Formula, Symmetry, Functional, Remark, Result
Au2Ti4N3, P-3m1, GGA-PBEsol, -, bulk modulus 219 GPa
Pr₂TbTaN₄ (praseodymium terbium tantalum nitride), "C2/c, no. 15", GGA-PBEsol, 4f moments left out, total magnetic moment per atom 0.0 Bohr magnetons per atom
Cs₂BaMgH₆ (cesium barium magnesium hydride), "Fm-3m, no. 225", an estimate of Ce³⁺'s light (r²SCAN+U ΔSCF and a learned potential's force constants), -, estimated Ce³⁺ Stokes shift 0.17 eV; estimated spectral width of each of the two luminescence bands of trivalent cerium at 300 K 239 meV
Tl₂Cd₃₁Be₇S₄₀ (thallium cadmium beryllium sulfide), "P1, no. 1", r²SCANh, -, total magnetic moment per atom 0.0 Bohr magnetons per atom